DFT-PBEsol run on Au2PdSn [Fm-3m] finished: cell volume per atom = 17.5 Å^3/atom
DFT-PBE run on WN (tungsten mononitride) [P63/mmc, No. 194] finished: cell volume per atom = 10.2 Å^3/atom; vs experiment: WN (P-6m2): volume 10.23 Å³/atom (diffraction)
DFT-PBE run on LaIn2BO6 [R32, No. 155] finished: cell volume per atom = 13.2 Å^3/atom
DFT-PBE run on In3B3P5As [P3m1], -1% uniaxial strain along [0001] finished: cell volume per atom = 18.8 Å^3/atom